DFT results

Within MACE-MPA-0 (machine-learned potential), Ca2TeSe [P4/nmm, tetragonal] is found to have a formation energy from the elements of -1.83 eV/atom.
SnSiGe8C2 [Cm, monoclinic] (under biaxial strain of -0.8% in the (010) plane) was studied in DFT (PBEsol), where its DOS within ~0.4 eV of E_F equals 0.103 states/eV per atom, its ΔE vs. the undeformed cell equals 1.544 meV per atom and its avg. in-plane stress (+ = tension) equals -1.545 GPa.
ZrTiSi2 [Cmmm, orthorhombic] was studied in DFT-LDA, where its cell volume per atom equals 15.6 Å^3/atom.
wurtzite GaN (under biaxial strain of +3.6% in the (11-20) plane) was studied in DFT (PBE), where its ΔE vs. the undeformed cell equals 34.19 meV per atom and its avg. in-plane stress (+ = tension) equals 12.19 GPa.
Within DFT (PBEsol), Ag3Zn3CdSn [Pmm2, orthorhombic] (under biaxial strain of -0.8% in the (100) plane) (remark: doubtful: the k-mesh, or the interpolation on it, may be too coarse) is found to have a DOS within ~0.2 eV of E_F of 0.316 states/eV per atom.
Within PET-OMat-S+D3(BJ) (machine-learned potential), Se [P3_121, trigonal] is found to have a cell volume per atom of 25.3 Å^3/atom. Measurements on it find a volume of 26.10 Å³/atom (diffraction).
TiSiC2 [P63mc] (+1.5% biaxial strain in the (0001) plane) was studied in PET-MAD-S 1.6 (machine-learned potential), where its lowest optical phonon frequency at Γ (imaginary shown as negative) equals 126.8 cm⁻¹.
Within rev-vdW-DF2, ScGe2SbTe5 [P3m1] is found to have a cell parameter a of 4.215 Å, a length of lattice vector c of 17.05 Å, a ρ of 6.013 g/cm3, an average nearest-neighbor distance of 2.932 Å, a minimum distance from Sb to its nearest neighbors of 2.976 Å and a largest Sb–ligand distance in the first coordination shell of 3.259 Å.
Sc2PBr [Fmmm, orthorhombic] (3 GPa) was studied in DFT (PBEsol), where its cell volume per atom equals 19.2 Å^3/atom.
Ni2Co5Pt3 [P3m1, trigonal] was studied in PET-OMat-S (machine-learned potential), where its incompressibility equals 209 GPa.
CoZnTe2 [P-4m2] (+1.5% biaxial strain in the (001) plane) was studied in B3LYP, where its largest on-site spin moment equals 2.260 Bohr magnetons.
MnP-type NiSi was studied in DFT (PBE), where its formation energy from the elements equals -0.50 eV/atom. In the lab, it shows a formation enthalpy of -85.3 kJ/mol (298 K).
Within HSE06@PBE, a 2D form of WMoSe4 is found to have an EA of 3.25 eV.
Within DFT (PBEsol), FeCoO2 [P2/m] (-2.25% biaxial strain in the (100) plane, other dimensions held) (remark: doubtful: the average over energy may be far from the value at the Fermi level itself, and can even change the other way) is found to have a DOS within ~0.4 eV of E_F of 0.544 states/eV per atom.
RbFeTe2 [C2/c, monoclinic] (under biaxial strain of +1.5% in the (100) plane) was studied in DFT (PBE), where its largest on-site spin moment equals 2.959 Bohr magnetons, its ΔE vs. the undeformed cell equals 1.053 meV per atom and its avg. in-plane stress (+ = tension) equals 0.323 GPa.
Within revPBE, fcc Ag is found to have an incompressibility of 81 GPa. In experiments on it, the bulk modulus is 100.7 GPa (298 K, isothermal).
Within PBE+D3(BJ), ZrSSe [P3m1, trigonal] (with the lattice vectors of MoSSe) is found to have an average nearest-neighbor distance of 2.549 Å and an average Zr-site bond length (6 nearest neighbors) of 2.566 Å.
Within r2SCAN+D3(BJ), 4H-SnS2 [P6_3mc, hexagonal] (under biaxial strain of -1.6% in the (0001) plane) is found to have a calculated smallest valence-to-conduction band gap at the same k-point of 1.758 eV. Experimentally, unstrained SnS2 (CdI2 type, P-3m1) has a smallest direct gap of 2.88 eV (single crystal, forbidden direct transitions, optical absorption).
β-tin-type InSb [I-4m2] was studied in HSE06+D4, where its calculated bandgap energy equals 0.00 eV. Measurements on InSb (ZnS type, F-43m) find a band gap of 0.17 eV (298 K).
Within B3LYP, Al2NP [P3m1, trigonal] (-4.5% biaxial strain parallel to (0001), zero out-of-plane strain) is found to have a calculated smallest valence-to-conduction band gap at the same k-point of 0.378 eV.
A sheet of CdC12 was studied in DFT (PBE), where its electron work function equals 4.24 eV.
GeSi2O6 [C2, monoclinic] (under uniaxial strain of +2% in the [001] direction, other dimensions fixed) was studied in DFT (PBE), where its average nearest-neighbor distance equals 1.646 Å, its minimum distance from Ge to its nearest neighbors equals 1.756 Å and its largest Ge–ligand distance in the first coordination shell equals 1.758 Å.
Within DFT (PBEsol), C14 ScFe2 [P63/mmc] (-3% biaxial strain in the (10-10) plane) is found to have a net spin moment of 0.71 μB per atom. As measured, ScFe2 (P63/mmc) has a net moment of 0.773 μB/atom (at 4 K, from magnetisation isotherms, on a powder).
Within PET-MAD-S 1.6 (machine-learned potential), scheelite-type CaMoO4 is found to have a cell volume per atom of 13.0 Å^3/atom. Experiment gives CaMoO4 (I41/a) a volume of 12.98 Å³/atom (diffraction).
SrCu2Sb2 [P-4m2, tetragonal] was studied in DFT-LDA, where its cell volume per atom equals 22.9 Å^3/atom.
Within DFT (PBE), rock salt FeO is found to have a cell volume per atom of 10.0 Å^3/atom. As measured, FeO (Fm-3m) has a volume of 10.12 Å³/atom (298 K, diffraction).
AlInP2 [P4/mmm, tetragonal] was studied in rVV10, where its cell volume per atom equals 19.5 Å^3/atom.
Within GFN1-xTB (tight binding), Ga3AlN4 [Pm, monoclinic] (under biaxial strain of -0.75% in the (001) plane) is found to have a ΔE vs. the undeformed cell of 0.894 meV per atom and an avg. in-plane stress (+ = tension) of -1.524 GPa.
Nb2Se5 [I4/mmm, tetragonal] was studied in r2SCAN meta-GGA, where its ρ equals 3.471 g/cm3, its average nearest-neighbor distance equals 2.445 Å, its cell parameter a equals 6.812 Å, its length of lattice vector c equals 11.97 Å and its average Se-site bond length (2 nearest neighbors) equals 2.464 Å.
A sheet of VSnSe4 was studied in DFT (PBE), where its DOS within ~0.2 eV of E_F equals 0.479 states/eV per atom.
Within rev-vdW-DF2, MoSn2S6 [C2/m, monoclinic] (ε_[100] = -1%, uniaxial) is found to have a DOS within ~0.2 eV of E_F of 0.455 states/eV per atom, a spin polarization near the Fermi level of 42.80 %, a largest on-site spin moment of 0.537 Bohr magnetons, a ΔE vs. the undeformed cell of 0.894 meV per atom and an applied uniaxial stress (σ > 0 for tension) of -1.246 GPa.
Within rev-vdW-DF2, InBN2 [P-6m2, hexagonal] (remark: doubtful) is found to have a length of lattice vector c of 5.181 Å.